Calculated properties

According to DFT-PBE, Sr$_{2}$RbKCl$_{6}$ in Cmmm, orthorhombic has a polycrystalline shear modulus in the Voigt-Reuss-Hill approximation of 9.08 GPa, a Hill Young's modulus E$_{H}$ of 23.72 GPa, a highest phonon frequency at q = 0 for the cell used in the calculation of 224.4 cm⁻¹, a ν (Hill average) of 0.306, a polycrystalline longitudinal sound velocity of 3.634 km s⁻¹ and a transverse sound velocity v$_{t}$ of the polycrystalline aggregate of 1.921 km s⁻¹.
According to DFT (LDA), the point defect $\mathrm{Bi_{Se}}$ in a sheet of PtSnS$_{2}$Se$_{2}$ (x_Bi = 25%) (remark: doubtful) has a DOS within ~0.4 eV of E$_{F}$ of 0.278 states/eV per atom.
At the HSE06@PBE level, a sheet of α-SnS in Pnma (3 layers) shows an EA of 3.24 eV. When SnS (Pnma) is measured, the electron affinity is 3.65 eV (single crystal, 300 K, XPS and IPES).
According to PET-OMAD-S (machine-learned potential), the point defect $\mathrm{As_{S}}$ (site 2 of 3) in MoWS$_{3}$Te in P3m1, trigonal (1 out of 12) (remark: doubtful: it includes the strain energy of another functional's geometry) has a substitutional energy of 1.31 eV.
At the r2SCAN+D4 level, the point defect $\mathrm{I_{Se}}$ in Ga$_{3}$InSeS$_{3}$ in P3m1, trigonal (1 out of 4) shows a maximum atom-resolved spin moment of 0.087 μB.
At the DFT (LDA) level, the point defect $\mathrm{V_{O}}^{0}$ (next to 4 Ge) in ordered Sn$_{0.5}$Ge$_{0.5}$O in P4/nmm, tetragonal (32-atom supercell, referenced to the pure elements) (remark: doubtful: it includes the strain energy of another functional's geometry) shows an E$_{f}$ of 4.53 eV.
At the DFT-PBE level, ordered Cd$_{0.5}$Zn$_{0.5}$S in R3m, rhombohedral shows an a of 4.013 Å and a lattice constant c of 19.87 Å.
At the DFT (LDA) level, the (10-10) surface of Hf2TiC3 in P-3m1 (8.3 Å film) shows an electron work function of 3.96 eV.
At the DFT-HSE06 level, a nanosheet of ZrHf$_{2}$S$_{3}$Se$_{3}$ shows a calculated maximum gap around the Fermi energy of 1.406 eV and a calculated energy of the lowest unoccupied state relative to the highest occupied state of 1.406 eV.
According to DFT-r2SCAN, the point defect $\mathrm{As_{Ge}}$ in Ni$_{2}$Sr$_{2}$SiGe in Pmm2, orthorhombic (1 out of 4) has a DOS within ~0.4 eV of E$_{F}$ of 0.749 states/eV per atom.
According to HSE06@PBE, the ordered Ge$_{0.75}$Si$_{0.25}$(11$\bar{2}$0) surface in R3m, rhombohedral (11.8 Å thick hydrogen-passivated film) has a calculated energy band gap of 1.50 eV.
At the PBE0@PBE level, a sheet of MoSSe in Pm (2 layers) shows a calculated energy band gap of 2.17 eV. In experiments on MoSSe (P3m1), the optical gap is 1.68 eV (film, 1 layer, photoluminescence).
According to DFT-PBEsol, the InMg$_{4}$Sb(11$\bar{2}$0) surface in R$\bar{3}$m, rhombohedral (film 9.5 angstroms in thickness) has an electron work function of 3.64 eV.
At the PBE+D3(BJ) level, ordered Zn$_{0.5}$Cd$_{0.5}$Se in P$\bar{4}$m2, tetragonal shows a highest phonon frequency at q = 0 for the cell used in the calculation of 223.6 cm⁻¹ and a ΔE$_{mix}$ vs. F$\bar{4}$3m CdSe and F$\bar{4}$3m ZnSe of 6.852 meV atom⁻¹.
At the MACE-MPA-0+D3(BJ) (machine-learned potential) level, ordered InP$_{0.8}$As$_{0.2}$ in I$\bar{4}$m2, tetragonal shows a C$_{44}$ of 37.72 GPa, a ν (Hill average) of 0.330, a calculated Vickers hardness (empirical relation) of 4.026 GPa, a polycrystalline longitudinal sound velocity of 4.656 km s⁻¹, a transverse sound velocity v$_{t}$ of the polycrystalline aggregate of 2.344 km s⁻¹ and an elastic Debye temperature θ$_{D}$ of 262.7 K.
At the DFT-PBE level, Al$_{4}$GaBAs$_{6}$ in Cm, monoclinic (remark: doubtful: the gap is so narrow that the bands may be inverted) shows a directionally averaged hole effective mass (harmonic mean) of 0.151 m₀.
At the mBJ level, Zr$_{2}$TiHfBa$_{4}$O$_{12}$ in I4/mmm, tetragonal (remark: doubtful) shows an electron effective mass m* of 1.11 m₀.
According to DFT-PBEsol, Al2PSb in Pmm2 has a polycrystalline shear modulus in the Voigt-Reuss-Hill approximation of 35.75 GPa, a Hill Young's modulus E$_{H}$ of 90.95 GPa, a ν (Hill average) of 0.272, a calculated Vickers hardness (empirical relation) of 5.398 GPa, a polycrystalline longitudinal sound velocity of 5.709 km s⁻¹ and a transverse sound velocity v$_{t}$ of the polycrystalline aggregate of 3.195 km s⁻¹.
At the PBE+D3(BJ) level, a nanosheet of SnCdS$_{3}$ in R3m, rhombohedral (N = 3 layers) shows a DOS within ~0.2 eV of E$_{F}$ of 0.262 states/eV per atom.
According to DFT-PBE, the dinickel silicide(110) surface in Fm$\bar{3}$m, cubic (film 16.9 angstroms in thickness) has an electron work function of 4.83 eV. Measurements on Ni2Si (Pnma) find a work function of 4.94 eV.
At the revPBE level, the point defect $\mathrm{Pb_{Ga}}$ in Ga$_{2}$PdLi in Fm$\bar{3}$m, cubic (1 out of 16) (remark: doubtful: it includes the strain energy of another functional's geometry) shows a substitutional energy of 1.07 eV.
According to DFT (LDA), Sn$_{3}$ZrSe$_{8}$ in P$\bar{3}$m1, trigonal (remark: doubtful: the gap is so narrow that the bands may be crossed or inverted) has a calculated energy band gap of 0.07 eV.
According to revTPSS, ZrGeHf$_{4}$O$_{12}$ in I222, orthorhombic (remark: doubtful: it includes the strain energy of another functional's geometry) has a ΔE$_{mix}$ vs. C222 GeHf$_{2}$O$_{6}$ and C222 ZrHf$_{2}$O$_{6}$ of 0.836 meV atom⁻¹.
At the DFT-PBEsol level, the point defect $\mathrm{V_{Y}}^{0}$ in Y$_{2}$TeO$_{6}$ in R$\bar{3}$, rhombohedral (36-atom supercell, referenced to the pure elements) shows an E$_{f}$ of 13.78 eV.
According to DFT-PBEsol, ordered Sn$_{0.25}$Si$_{0.75}$C in Cm, monoclinic has a DOS within ~0.4 eV of E$_{F}$ of 0.231 states/eV per atom.
According to HSE06@PBE, a (110)-oriented surface of orthorhombic tridymite (silicon dioxide) in C222$_{1}$, orthorhombic (film 4.4 angstroms in thickness) has an EA of 2.36 eV. Experimentally, SiO2 (phase not stated) has an electron affinity of 0.9 eV.
According to DFT-HSE06, Au substituting for Ag in AgSbO3 in Fd-3m (1 in 8) has a calculated maximum gap around the Fermi energy of 1.460 eV and a calculated energy of the lowest unoccupied state relative to the highest occupied state of 1.460 eV. Experimentally, undoped AgSbO3 (Fd-3m) has a band gap of 2.3 eV (powder, spectroscopic ellipsometry).
According to PBE+D3(BJ), the B$_{2}$Te$_{5}$(100) surface in I4/m, tetragonal (film 4.0 angstroms in thickness) has an electron work function of 5.14 eV.
According to DFT-PBE, a neutral Ga vacancy in GaAlNP in P3m1 (36-atom cell, from the pure elements) has an E$_{f}$ of 2.96 eV.
At the DFT-HSE06 level, the point defect $\mathrm{Sn_{Si}}^{0}$ in ordered Sn$_{0.5}$Ge$_{0.25}$Si$_{0.25}$ in R3m, rhombohedral (supercell size: 28 atoms) shows a calculated maximum gap around the Fermi energy of 0.290 eV and a calculated energy of the lowest unoccupied state relative to the highest occupied state of 0.290 eV.
At the DFT-HSE06 level, NbTaO$_{5}$ in Cm, monoclinic shows a calculated energy band gap of 3.44 eV.
At the r2SCAN+rVV10 level, the CuAl$_{2}$(001) surface in C2/m, monoclinic (film 18.0 angstroms in thickness) shows a calculated energy band gap of 0.00 eV. Experiment gives bulk CuAl2 (CuAl2 type, I4/mcm) a band gap of 0 eV (a metal, no gap).